DFT results

compound	symmetry	case	theory	bulk resistivity at room temperature [μΩ cm]	measured
Mg3Sr	Fm-3m	-	DFT-PBEsol	26.2	-
RhPt3	Pm-3m, No. 221	-	DFT (r2SCAN)	10.4	-
AlWNb	Cmcm, No. 63	-	DFT (r2SCAN)	16.0	-
Pd2SrP2	I4/mmm, No. 139	-	DFT-PBEsol	19.5	-
RhCu3	P6_3/mmc, No. 194	-	DFT (r2SCAN)	16.7	-
TiW2NbC4	Cmm2, No. 35	-	DFT (r2SCAN)	78.0	-
fcc Ir	Fm-3m	-0.8% uniaxial strain along [110]	DFT-PBEsol	4.2	unstrained Ir (Fm-3m): resistivity 5.3 μΩ cm (298 K, near room temperature)
NiSi2	Fm-3m	+2% biaxial strain in the (001) plane	DFT-PBEsol	10.9	unstrained NiSi2 (Fm-3m): resistivity 50 μΩ cm (295 K)